Computed values

1. monoclinic CaY(BO3)(CO3) [P2/c, no. 13]: DFT-r2SCAN bulk modulus 94 GPa
2. La2AlMoO6 [P21/c]: r2SCAN+U bulk modulus 183 GPa
3. orthorhombic Mg3Hf4Co4Cu3Sb7 [Imm2, no. 44]: DFT-r2SCAN bulk modulus 113 GPa
4. monoclinic Cs2SeS [P21/c, no. 14]: r2SCAN+rVV10 bulk modulus 10 GPa
5. triclinic Ni13OsZn6Ga4 [P1, no. 1]: DFT-r2SCAN bulk modulus 187 GPa
6. tetragonal HoOI [P4/nmm, no. 129]: DFT-r2SCAN bulk modulus 28 GPa
7. Ca5Tc6O24 [C2]: DFT-r2SCAN bulk modulus 65 GPa
8. MgTiPt2 [Fm-3m]: DFT-r2SCAN bulk modulus 171 GPa
9. orthorhombic molybdenum trioxide (MoO3) [P212121, no. 19]: DFT-r2SCAN bulk modulus 39 GPa
10. orthorhombic PdCrO4 [Cmmm, no. 65]: DFT-r2SCAN bulk modulus 249 GPa
11. Zn2Mo3O8 [R-3m]: DFT-r2SCAN bulk modulus 181 GPa
12. monoclinic strontium tungstate (SrWO4) [P21/c, no. 14]: DFT-r2SCAN bulk modulus 54 GPa; vs experimental value: SrWO4 (scheelite, I41/a): bulk modulus = 63 GPa (powder, ADXRD in diamond-anvil cell)
13. monoclinic Sc5Ta2N8 [C2/m, no. 12]: DFT-r2SCAN bulk modulus 208 GPa
14. hexagonal Mn2Ni3Ga [P63/mmc, no. 194]: DFT-r2SCAN bulk modulus 151 GPa
15. CaLaN3 [Cm]: DFT-r2SCAN bulk modulus 92 GPa
16. triclinic Mg25Sn2As14 [P1, no. 1]: r2SCAN+rVV10 bulk modulus 53 GPa
17. monoclinic TlAl7Cr7SnSb8O48 [C2, no. 5]: r2SCAN+U bulk modulus 225 GPa
18. tetragonal PrFeB4 [I4/mmm, no. 139]: DFT-r2SCAN bulk modulus 176 GPa
19. triclinic Ba16GdSc15O40 [P1, no. 1]: DFT-r2SCAN bulk modulus 99 GPa
20. tetragonal LiAgAlBS4 [I-4, no. 82]: DFT-r2SCAN bulk modulus 70 GPa
21. monoclinic BN2S2OF7 [P21/m, no. 11]: r2SCAN+rVV10 bulk modulus 15 GPa
22. monoclinic K15MgIn15SnO32 [Cm, no. 8]: DFT-r2SCAN bulk modulus 94 GPa
23. tetragonal Fe4BP2 [I4/mcm, no. 140]: DFT-r2SCAN bulk modulus 146 GPa
24. rhombohedral Sc6Hf6Ti4C11 [R-3m, no. 166]: DFT-r2SCAN bulk modulus 147 GPa
25. rhombohedral NaPtGa2 [R-3m, no. 166]: DFT-r2SCAN bulk modulus 40 GPa
26. SrSbF7 [P-1]: DFT-r2SCAN bulk modulus 35 GPa
27. SnTaO3 [Fd-3m]: DFT-r2SCAN bulk modulus 152 GPa
28. orthorhombic Ta5MoTe4 [Cmmm, no. 65]: DFT (LDA) bulk modulus 71 GPa
29. tetragonal tantalum monoboride (TaB) [I41/amd, no. 141]: DFT-r2SCAN bulk modulus 301 GPa; vs experimental value: TaB (Cmcm): bulk modulus = 302 GPa (compression measurement)
30. trigonal Hf12Al4C9 [P-31m, no. 162]: DFT-r2SCAN bulk modulus 171 GPa
31. tetragonal CdIn2GeN4 [I-4, no. 82]: r2SCAN+rVV10 bulk modulus 155 GPa
32. tetragonal Ti3Al7 [P-4m2, no. 115]: DFT-r2SCAN bulk modulus 117 GPa